Formula  Symmetry  observed  Theory  Volume per atom [Å³ per atom]
post-perovskite calcium tin oxide  -  CaSnO3 (Pm-3m): volume = 10.97 Å³/atom (diffraction)  rigid-ion Morse (force field)  12.2
lanthanum yttrium silver oxide La3YAg4O4  I4mm  -  r2SCAN meta-GGA  20.5
Ga2Al intermetallic  P4/mmm  -  DFT (PBEsol)  17.7
yttrium bismuth telluride Y3BiTe2  C2/m  -  PET-OMat-S (machine-learned potential)  30.2
ordered AgNbSe2.5S0.5  Amm2  -  DFT (PBEsol)  19.8
CaIrRu intermetallic  Imma  -  r2SCAN meta-GGA  17.7
potassium lithium thallium antimonide KLiTlSb  R3m  -  PET-OMAD-S (machine-learned potential)  31.2
Co4Rh2Ni5 intermetallic  P1  -  r2SCAN meta-GGA  11.3
TaNb2W3  P4/mmm  -  SevenNet-l3i5 (machine-learned potential)  17.1
Au3Ca3PSb2  P-62m  -  DFT (PBEsol)  22.0
Ag2WSe4  I-42m  -  r2SCAN+rVV10  26.6
M'-type yttrium tantalate  -  volume = 12.25 Å³/atom (diffraction)  SevenNet-0 (machine-learned potential)  12.7
ordered Sr2Mg0.5Zn0.5Sb2  Cm  -  r2SCAN meta-GGA  33.4
PS2Y3  P-3m1  -  SevenNet-l3i5 (machine-learned potential)  21.8
barium diselenite  C2/c  -  SevenNet-l3i5+D3(BJ) (machine-learned potential)  16.6
Ti3MoRu2  P4/mmm  -  DFT (PBEsol)  14.5